Computed values

rhombohedral intermetallic BaLa₂Pt (No. 166) by r²SCAN -> density of states within about 0.2 eV of the Fermi level 1.433 states/eV per atom, mean Fermi velocity 1.986 10⁵ m/s
monoclinic intermetallic Ti₁₀PdPt (No. 12) by PET-OMAD-S (machine-learned potential) -> bulk modulus 118 GPa
tetragonal intermetallic Ti₄MoIr₃ (No. 139) by MS1 -> volume 14.9 Å³/atom
Mg3SnSe2Te2 (R3m) by r²SCAN -> theoretical band gap 0.64 eV
rhombohedral intermetallic Ti₂V₃Fe (No. 166) by HSEsol -> volume 13.5 Å³/atom
cristobalite-type GeO₂ (No. 92), (100) in-plane biaxial strain of +1.6% by HSE06+BSE -> binding energy of the lowest direct exciton 1.034 eV, refractive index at 589 nm with excitons 1.733; vs measured: unstrained GeO2 (quartz, P3121): refractive index 1.735
TiNbO4 (I-4m2), on the lattice of HfNbO4 by r²SCAN -> net moment 0.13 μB/atom
trigonal intermetallic Ru₂AgCu₅ (No. 156), uniaxially strained by -1.5% along [0001] by PBEsol -> volume 12.6 Å³/atom
Ti6ZnSn (P4/mmm) by PBEsol -> volume 16.4 Å³/atom
orthorhombic lithium silver antimonide (Li₂AgSb) (No. 38) by r²SCAN -> energy of formation -0.24 eV/atom
cubic intermetallic TiCoPtZn (No. 216), with the lattice vectors of TiCoNiZn by HSEsol -> theoretical band gap 0.00 eV
monoclinic SnY₄PTe₂ (No. 10) by PBEsol -> density 5.874 g/cm³, mean distance to the nearest neighbour 2.922 Å, lattice constant a 7.322 Å, lattice constant b 4.199 Å, lattice constant c 7.401 Å, β of the conventional cell 109.1 °
tetragonal ruthenium copper oxide (RuCu₂O₅) (No. 107) by r2SCAN-L -> theoretical band gap 0.00 eV
orthorhombic HfGeW₂Si₂ (No. 38) by HSE06 -> volume 15.4 Å³/atom
Hf2NbMn3 (R-3m) by PBEsol -> net moment 0.32 μB/atom
B-Ta₂O₅, (001) in-plane biaxial strain of +0.5% by MACE-MPA-0+D3(BJ) (machine-learned potential) -> energy relative to the unstrained cell 0.502 meV/atom, mean in-plane stress, positive in tension 1.318 GPa
orthorhombic vanadium molybdenum oxide (V₂MoO₈) (No. 35), uniaxially strained by -0.75% along [100] by PBEsol -> volume 12.9 Å³/atom; vs measured: unstrained V2MoO8 (Cmm2): volume 13.18 Å³/atom (diffraction)
orthorhombic intermetallic Zr₂IrNi (No. 38) by PET-OMat-S (machine-learned potential) -> volume 17.8 Å³/atom
trigonal chromium selenide (Cr₂Se₃) (No. 163), (0001) in-plane biaxial strain of +3% by r²SCAN -> lattice constant a 6.521 Å, lattice constant c 11.51 Å, density 5.342 g/cm³, mean distance to the nearest neighbour 2.554 Å, shortest distance from Cr to its first shell of neighbours 2.549 Å, longest distance from Cr to its first shell of neighbours 2.582 Å; vs measured: unstrained Cr2Se3 (M (monoclinic, I2/m), C2/m): density 5.84 g/cm³ (X-ray density)
cubic intermetallic FeIn₄ (No. 229) by HSE06 -> spin polarisation near the Fermi level -10.83 %, largest spin moment on one atom 3.097 μB
GaAl2P3 (P3m1) by HSE06 -> theoretical band gap 2.15 eV
LiIr2AgO6 (R3) by PBEsol -> energy of formation -0.80 eV/atom
hexagonal lithium nitride (Li₃N) (No. 191), (0001) in-plane biaxial strain of +1.2% by PBEsol -> hole mass (harmonic mean over directions) 1.348 m_e, energy relative to the unstrained cell 1.100 meV/atom, mean in-plane stress, positive in tension 1.811 GPa
monoclinic C₁₆H₁₁BrO (No. 14), 3 GPa by HSE06+D3 -> theoretical band gap 2.48 eV